DFT results

At the PET-MAD-S 1.6 (machine-learned potential) level, B2 cesium bromide shows a cell volume per atom of 40 Å³ per atom.
At the PET-OMAD-S (machine-learned potential) level, GaIn₃AlN₅ [No. 160] (-1.5% uniaxial deformation along [11-20]) shows a cell volume per atom of 14 Å³ per atom.
According to PET-MAD-S 1.6 (machine-learned potential), MgAu5Zn2 [I4/mmm] has a cell volume per atom of 17 Å³ per atom.
At the HSE06 level, Sr₂In₆Cd [No. 164] shows a cell volume per atom of 28 Å³ per atom.
According to r2SCAN, Zn₂Al₃ [No. 164] has a cell volume per atom of 17 Å³ per atom.
According to SevenNet-0 (machine-learned potential), KBi₂NbS₆ [No. 12] has a cell volume per atom of 27 Å³ per atom.
At the MACE-MPA-0 (machine-learned potential) level, WV₂CrN₄ [No. 65] shows a cell volume per atom of 9 Å³ per atom.
According to PBEsol+SOC, K₂TaAlO₆ [No. 139] has a cell volume per atom of 12 Å³ per atom.
At the r2SCAN+SOC level, BaPt₃Cu₂ [No. 191] (-1.2% uniaxial deformation along [0001]) shows a cell volume per atom of 18 Å³ per atom.
According to r2SCAN, A15 V₃Sb has a cell volume per atom of 15 Å³ per atom. In the lab, it shows a volume of 14.71 Å³/atom (diffraction).
At the r2SCAN-L level, B13N2 [R-3m] shows a cell volume per atom of 7 Å³ per atom. In experiments on it, the volume is 7.00 Å³/atom (297 K, diffraction).
According to LAK, SrNbPO₂ [No. 123] has a cell volume per atom of 17 Å³ per atom.